When C16H10ZnN4O2 (P-1) (at 1 GPa) is calculated with rVV10, the wavenumber of the lowest-lying optical phonon at the Brillouin zone centre (negative if imaginary) is -88.17 cm-1.

We ran DFT (PBEsol) on LaYCo2CSi2 (Cm, #8) and found that its volume per atom is 15.8 Å3/atom.

We ran DFT (PBEsol) on In2Al4As3P3 (P3m1, #156) ((0001)-plane biaxial strain: +1.5%) and found that its volume per atom is 23.8 Å3/atom.

When VMoN2 (Pmm2, #25) is calculated with PET-MAD-S 1.6 (machine-learned potential) (remark: without LO-TO splitting), the highest optical phonon frequency at Γ is 602 cm-1.

When CdWN2 (P63/mmc, #194) (in the ZnWN2 lattice) is calculated with MACE-MPA-0 (machine-learned potential) (remark: doubtful: it relaxed to a cell whose proportions differ from the given one's by over 8%), the compression modulus is 502 GPa.

We ran MACE-MPA-0 (machine-learned potential) on Au3Ga (Immm, #71) (remark: doubtful: it relaxed to a cell whose proportions differ from the given one's by over 8%) and found that its volume per atom is 17.8 Å3/atom.

We ran DFT (PBEsol) on FeCo2Ga3 (P4/mmm, #123) and found that its computed band gap is 0.00 eV.

When La5Y3Sb8 (R-3m, #166) ((0001)-plane biaxial strain: +2.25%) is calculated with r2SCAN meta-GGA, the volume per atom is 34.1 Å3/atom.

We ran DFT (PBEsol) on AgCu2In4 (R-3m, #166) and found that its DOS near EF (about ±0.2 eV) is 0.358 states/eV per atom, its isotropic shear modulus μ (Hill approximation) is 25.85 GPa, its Hill Young's modulus EH is 69.51 GPa, its elastic tensor component C11 is 99.28 GPa, its elastic tensor component C12 is 63.62 GPa and its elastic tensor component C13 is 54.76 GPa.

We ran r2SCAN meta-GGA on CuAu-type NiPt and found that its magnetic moment per atom is 0.61 μB/atom. In the lab, NiPt (disordered, Fm-3m) shows a saturation moment per atom of 0.25 μB (disordered, vibrating sample magnetometer).

When CrAs2Se6 (R3, #146) ((0001)-plane biaxial strain: +0.8%) is calculated with HSE06 hybrid DFT, the largest local spin magnetic moment μ_spin is 3.025 Bohr magnetons.

When Sr3In2O6 (I4/mmm, #139) ((001)-plane biaxial strain: -0.75%) is calculated with HLE16, the electron effective mass m* is 0.40 mₑ.

When Ca2Pt2Zn (Immm, #71) is calculated with r²SCAN+SOC, the formation energy per atom is -0.92 eV/atom.

When Fe2Ga2O5 (P-3m1, #164) is calculated with r²SCAN+rVV10, the formation energy per atom is -1.70 eV/atom.

When Cs3H2F (Cmcm, #63) is calculated with GW (G0W0 from PBEsol), the computed lowest direct bandgap is 4.761 eV and the median of the optical transition energies is 13.14 eV.

We ran SevenNet-l3i5 (machine-learned potential) on Mg2Ir3Ga (R-3m, #166) and found that its compression modulus is 178 GPa.

We ran DFT-LDA on Au2In (Pnma) (on the lattice of Pd2In) and found that its DOS near EF (about ±0.4 eV) is 0.261 states/eV per atom.

We ran DFT (PBEsol) on Cs3SnSb3 (Cm, #8) and found that its formation energy per atom is -0.40 eV/atom.

When CoNiGeSi (Pm, #6) ((001)-plane biaxial strain: -0.5%) is calculated with r2SCAN meta-GGA, the maximum first-shell Si–neighbour separation r_max is 2.363 angstrom and the out-of-plane strain ε⊥ for the (001) orientation is 0.484 %.

We ran HSE06+D3(BJ) on C6H4ClNO2 (P1, #1) (external pressure of 6 GPa) and found that its volume per atom is 8.7 Å3/atom. Experiment gives C6H4ClNO2 (P1) at ambient pressure a volume of 11.08 Å³/atom (90 K, diffraction).

When NbMn2Fe (P4/mmm, #123) (in the NbRu2Fe lattice) is calculated with HSE06 hybrid DFT, the DOS near EF (about ±0.2 eV) is 0.511 states/eV per atom, the spin polarization P close to the Fermi level is -36.56 % and the largest local spin magnetic moment μ_spin is 3.549 Bohr magnetons.

When Mo2Co3Al (P63/mmc) is calculated with EAM (force field), the wavenumber of the lowest-lying optical phonon at the Brillouin zone centre (negative if imaginary) is 27.16 cm-1.

When Mg2LaZnSb3 (P63/mmc, #194) is calculated with r2SCAN meta-GGA, the computed lowest direct bandgap is 0.903 eV.

When MgCd2Hg2Se5 (I-4m2, #119) is calculated with PET-OMAD-S (machine-learned potential), the formation energy per atom is -0.55 eV/atom.

We ran PBEsol+U on LaGaO3 (Imma, #74) and found that its computed lowest direct bandgap is 3.630 eV. Experiment gives LaGaO3 (orthorhombic perovskite, Pnma) a band gap of 4.4 eV.

When CrCoPt6 (P4mm, #99) is calculated with PET-OMat-S (machine-learned potential), the formation energy per atom is -0.16 eV/atom.

We ran r²SCAN-L on CoPt2Cu3 (Pmmm, #47) ((001) biaxial strain, ε∥ = +1.5%, ε⊥ = 0) and found that its DOS near EF (about ±0.2 eV) is 0.572 states/eV per atom, its spin polarization P close to the Fermi level is -36.82 % and its largest local spin magnetic moment μ_spin is 1.962 Bohr magnetons.

When Co4SiGe (Pmn21, #31) is calculated with r2SCAN meta-GGA, the magnetic moment per atom is 0.53 μB/atom.

We ran r2SCAN meta-GGA on ZrNbHg6 (Amm2, #38) and found that its volume per atom is 20.7 Å3/atom.

We ran MACE-MPA-0 (machine-learned potential) on RuPd3GeSi3 (R3, #146) and found that its compression modulus is 103 GPa.

We ran r2SCAN meta-GGA on FePd3Cu (Cmcm, #63) and found that its volume per atom is 13.8 Å3/atom.

We ran HSE12s on Fe5Pt4Ni (P4/mmm) and found that its computed band gap is 0.00 eV.